Simulation summary

Compound; Space group; System; observed; Method; Remark; Result
PdCu4Zn5; No. 123; -; -; SOGGA; -; DOS within ~0.2 eV of EF 0.295 states/eV per atom
MoCoNi2; No. 139; (1 0 0) surface, 7.0 Å film; -; GGA-PBEsol; -; DOS within ~0.2 eV of EF 1.245 states/eV per atom
RuCo2Al; -; (110)-oriented film, about 8 Å thick, with Pt for the outermost Al; -; HSEsol; -; "DOS within ~0.2 eV of EF 0.364 states/eV per atom; spin polarisation near the Fermi level -37.20 %; largest single-site spin moment (m_max) 2.200 Bohr magnetons"
MnNb2S6; No. 12; nanosheet, 1 layer; -; HSE; not the ground state; "DOS within ~0.2 eV of EF 0.185 states/eV per atom; spin polarisation near the Fermi level -80.37 %; largest single-site spin moment (m_max) 3.516 Bohr magnetons"
Sc5HfN6; C2/m; (010) surface, 4.7 Å film; -; GGA-PBEsol; -; DOS within ~0.2 eV of EF 0.241 states/eV per atom
Mn3Zn2Ga2; No. 12; -; -; LDA; -; "DOS within ~0.2 eV of EF 0.643 states/eV per atom; spin polarisation near the Fermi level -38.01 %; largest single-site spin moment (m_max) 3.028 Bohr magnetons"
BaPdAgZn; -; (11-20)-oriented film, about 9 Å thick, with Mg for the outermost Ag; -; mBEEF; doubtful; DOS within ~0.2 eV of EF 0.454 states/eV per atom
NbIr; -; (001) film, about 10 Å thick, with Hf for the outermost Nb; -; r²SCAN; -; DOS within ~0.2 eV of EF 0.643 states/eV per atom
CaNi2Cu4; No. 139; (1 0 1) surface, 7.6 Å film; -; vdW-DF-cx; -; DOS within ~0.2 eV of EF 0.612 states/eV per atom
PuSb; Fm-3m; -; ordered moment = 0.75 μB (for Pu, at a low temperature, by neutron diffraction, on a single crystal); PBEsol+SOC; -; "DOS within ~0.2 eV of EF 3.488 states/eV per atom; largest single-site spin moment (m_max) 4.627 Bohr magnetons; magnitude of the largest atomic orbital magnetic moment 3.003 Bohr magnetons"
TiNbPdZn; No. 99; (1 1 0) surface, 4.0 Å film; -; vdW-DF-cx; doubtful; DOS within ~0.2 eV of EF 0.925 states/eV per atom
MgCu2In; No. 225; -; -; GGA-PBEsol; -; "DOS within ~0.2 eV of EF 0.216 states/eV per atom; average Fermi velocity 12.47 10⁵ m/s; shear modulus (VRH average) 38.47 GPa; modulus of elasticity (Hill average) 101.6 GPa; single-crystal elastic constant C11 112.8 GPa; single-crystal elastic constant C12 85.19 GPa"